DFT results

Compound & Space group & Theory & Result & measured \\
\hline
CsKTeO$_3$ & #164 & HSE06 hybrid DFT & calculated band gap E$_g$ 4.68 eV & - \\
AlSbSe$_3$ & #36 & r2SCAN+rVV10 & calculated band gap E$_g$ 1.63 eV & - \\
AgC$_4$N$_3$ & #11 & HSE06 hybrid DFT & calculated band gap E$_g$ 3.53 eV & - \\
Ag$_3$O & #167 & a learned potential, on a structure that the potential relaxed and DFT didn't & volume after relaxation with a machine-learning interatomic potential instead of DFT 15.39 Å^3/atom; MLIP formation energy (MLIP-relaxed structure, no DFT relaxation) 0.086 eV/atom; ML-potential decomposition energy (negative if stable, structure relaxed by the potential and not by DFT) 157 meV atom⁻¹ & Ag3O (P-31m): volume = 15.16 Å³/atom (diffraction) \\
Cs$_3$Sn$_2$I$_2$Br$_5$ & #139 & r2SCAN+rVV10 & ΔE$_f$ -1.40 eV/atom & - \\
ThOs & #221 & r2SCAN meta-GGA & magnetic moment 0.00 μB/atom & - \\
Pb2In2Te3 & R-3m & r2SCAN+rVV10 & calculated band gap E$_g$ 0.00 eV & - \\
VMo$_2$Re & #216 & r2SCAN meta-GGA & theoretical density 12.08 g/cm3; energy above the lowest-energy combination of other phases 34 meV atom⁻¹; crystal binding energy relative to isolated atoms 6.05 eV/atom; DOS(E$_F$) 0.49 per eV per atom & - \\